Computed values

With PET-OMat-S (machine-learned potential), we obtain for orthorhombic Fe2Co4Si3Ge (space group Pmm2) (-2% strain applied along the [001] axis) an average volume per atom of 12.0 A^3/atom. Calculations on trigonal InAl3As2P2 (space group P3m1) (-0.5% strain applied along the [11-20] axis) with OFR2 (remark: doubtful) yield an electron band mass of 0.37 m_e. Calculations on monoclinic Sn2Te5 (space group C2/m) with WC (remark: doubtful: it relaxed to a cell whose proportions differ from the given one's by over 8%) yield an average volume per atom of 32.2 A^3/atom. Calculations on AgSc2CSn (space group P4/mmm) (on the lattice of MgSc2CSn) with DFT (r2SCAN) yield a B0 of 102 GPa. Calculations on PtCu (space group C2/m) with vdW-DF3-opt1 yield a density of states within about 0.2 eV of the Fermi energy of 0.627 states/eV per atom and a ⟨vF⟩ of 4.086 10⁵ m/s. With hybrid DFT (HSE06), we obtain for AlPd6Te (space group P4/mmm) (on the lattice of ScPd6Te) an elastic stiffness c33 of 165.2 GPa, an elastic stiffness c44 of 38.09 GPa, a ν (Hill average) of 0.366, a polycrystalline longitudinal sound velocity of 4.163 km s⁻¹, a shear sound speed (polycrystalline) of 1.915 km s⁻¹ and a θD from elastic constants of 254.4 K. With vdW-DF3-opt2, we obtain for monoclinic Sr2CaHf3O9 (space group Pm) a calculated lowest direct bandgap of 4.370 eV. Experimentally, Ta2O5 (Amm2) has a band gap of 4.0 eV (powder, diffuse reflectance). With GW (G₀W₀@r2SCAN), we obtain for B-tantalum pentoxide a calculated lowest direct bandgap of 4.917 eV.